DFT results

DFT-LDA run on V6GaN (space group R-3) finished: calculated band gap = 0.0 eV
HSE12 run on monoclinic Al2O7Ti2 (space group C2/c), +2.25% uniaxial strain along [001] finished: calculated smallest direct gap = 6.078 eV
r2SCAN+D3(BJ)-ATM run on triclinic C10H8BCl2N2 (space group P-1), at 1 GPa finished: volume = 10 Å³ per atom [lab value: C10H8BCl2N2 (P-1) at ambient pressure: volume = 11.18 Å³/atom (100 K, diffraction)]
DFT (PBEsol) run on epsilon-Au3In, +2.25% biaxial strain in the (001) plane, other dimensions held (remark: doubtful) finished: energy relative to the unstrained cell = 16.29 meV/atom
HSE06 hybrid DFT run on CdI2-type Br2Fe (space group P-3m1), spins up-up-down (remark: doubtful: the run may have ended in a false, metastable or unconverged electronic or spin state) finished: calculated band gap = 0.0 eV
r2SCAN-L run on tetragonal Ni2PtTi (space group P4/mmm) finished: density of states within about 0.2 eV of the Fermi level = 0.334 states/eV per atom, mean Fermi velocity = 2.376 10⁵ m/s
PBEsol+DMFT run on tetragonal Ag2Cu2Rh3 (space group I4mm) finished: largest lasting moment of a d shell in the paramagnet = 0.256 μB, largest instantaneous moment of a d shell = 1.292 μB, mass enhancement of the quasiparticles = 1.268
MACE-MPA-0 (machine-learned potential) run on rhombohedral Pb3SSe4Sn2 (space group R3m), -4.5% biaxial strain in the (0001) plane finished: energy relative to the unstrained cell = 20.64 meV/atom, mean in-plane stress, positive in tension = -2.590 GPa